Simulation summary

* YVSe4 (P-6m2): PBE+D3(BJ) V/N 22.8 Å³ per atom
* rock salt TiN: SCAN V/N 9.5 Å³ per atom [lab value: volume 9.49 Å³/atom (diffraction)]
* Ga4PBiSb2 (I-4): LDA V/N 26.1 Å³ per atom
* AlBSb2 (P-4m2): PBEsol V/N 23.3 Å³ per atom